DFT results

1. PbIn2ZnO6 (P-6m2): r²SCAN formation energy -1.36 eV/atom
2. GST-225 (Ge2Sb2Te5) (Cm): PBE formation energy -0.07 eV/atom; vs experimental value: Ge2Sb2Te5 (layered tetradymite-like, P-3m1): formation enthalpy = -96.16 kJ/mol (298 K, silver-saturated, extrapolated from 455-505 K, EMF of galvanic cells)
3. TiZr2WSi4 (Pm): PBE formation energy -0.63 eV/atom
4. HTaO3 (R-3c): LAK formation energy -2.26 eV/atom
5. Ba2HgGa2O6 (R-3m): PBEsol formation energy -1.77 eV/atom
6. ordered Hf0.25Zr0.75O2 (C222): LDA (remark: doubtful: it includes the strain energy of another functional's geometry) formation energy -3.83 eV/atom
7. IrMoO5 (Pmma): optB88-vdW formation energy -1.58 eV/atom
8. EuGe2-type calcium disilicide: PBEsol formation energy -0.40 eV/atom; vs experimental value: CaSi2 (R-3m): formation enthalpy = -113 kJ/mol (give or take 0.017, at 298 K, from vapour pressures by Knudsen effusion)
9. SnCuO2 (P4/nmm): vdW-DF-cx formation energy -0.91 eV/atom
10. AlRuTi2 (P4/mmm): PBE formation energy -0.50 eV/atom
11. CoIrSi4 (P4/mmm): r²SCAN+rVV10 (remark: doubtful: it includes the strain energy of another functional's geometry) formation energy -0.48 eV/atom
12. CuAuRe2O8 (I-4): LDA (remark: doubtful: it includes the strain energy of another functional's geometry) formation energy -1.26 eV/atom
13. ReSnS3Te (P3m1): PBE+D3(BJ) formation energy -0.20 eV/atom
14. Ni4Pd5Ta2Ti (I4/mmm): PBE formation energy -0.43 eV/atom
15. Tl2Cs2Br3F3 (R3m): WC (remark: doubtful: it includes the strain energy of another functional's geometry) formation energy -1.81 eV/atom
16. ordered HgS0.6Se0.2Te0.2 (R3m): PET-OMat-S (machine-learned potential) formation energy -0.12 eV/atom